Calculated properties

Crystal & Space group & System & Theory & Remark & Result & lab value \\
\hline
Sn3Se3S2Te & P1 & - & DFT-r2SCAN & doubtful: it includes the strain energy of another functional's geometry & enthalpy of formation -0.39 eV per atom & - \\
Ga$_2$NSb & Pmc2$_1$ & uniaxial strain ∥ [100]: +2.4%, transverse dimensions constant & DFT-r2SCAN & - & lowest Γ-point phonon frequency excluding acoustic modes (imaginary reported as negative) 48.19 cm-1 & - \\
L12 CrPd$_3$ & - & - & DFT-PBEsol & - & total magnetic moment per atom 0.00 Bohr magnetons per atom & - \\
LaRhSn$_3$ & I4mm & - & PET-OMAD-S (machine-learned potential) & - & compression modulus 81 GPa & - \\
Sr2MgPbTe4 & P2/m, no. 10 & - & DFT-r2SCAN & - & ε$_s$ 21.7 & - \\
Nb$_2$RuNiSn$_2$ & I$\bar{4}$2d & - & DFT-PBEsol & - & elastic constant C$_{33}$ 267.9 GPa; elastic constant C$_{44}$ 68.54 GPa; Poisson's ratio from the Hill-averaged bulk and shear moduli 0.311; aggregate compressional wave velocity V$_P$ 5.461 km/s; polycrystalline shear wave velocity 2.860 km/s; Debye temperature Θ$_D$ from the average sound velocity 361.0 K & - \\
ordered Cd$_{0.25}$Zn$_{0.75}$O & P$\bar{4}$m2 & in the unit cell of MgZn$_3$O$_4$ & DFT-r2SCAN & - & calculated bandgap 0.71 eV & Cd0.25Zn0.75O (alloy, P63mc): band gap 2.46 eV (film, near-band-edge luminescence) \\
Ir$_7$Rh$_2$ & P$\bar{3}$1m & - & DFT-r2SCAN & - & room-temperature resistivity 7.1 μΩ-cm & - \\
BAl$_3$P$_3$As & Pm & - & DFT (LDA) & - & hole eff. mass (directional harmonic avg.) 0.363 m_0; arithmetic mean of the Voigt and Reuss shear moduli 55.73 GPa; Young's modulus E in the Hill approximation 139.7 GPa; Poisson's ratio from the Hill-averaged bulk and shear moduli 0.253; Vickers hardness predicted by an empirical model 8.415 GPa & - \\
gallium antimonide-I & - & -1.5% isotropic strain within the (110) plane & DFT (LDA) & - & calculated bandgap 0.00 eV & unstrained GaSb (zincblende, F-43m): band gap 0.75 eV (300 K, direct) \\
IrPtGe & P$\bar{6}$2m & - & DFT-HSE06 & - & DOS near E$_F$ (about ±0.2 eV) 0.583 states/eV per atom & - \\
Pd$_2$In$_3$ & P$\bar{3}$m1 & -1.6% isotropic strain within the (0001) plane & TM & doubtful: the k-mesh, or the interpolation on it, may be too coarse & energy relative to the unstrained structure 6.546 meV/atom; average in-plane stress (tensile positive) -3.514 GPa & - \\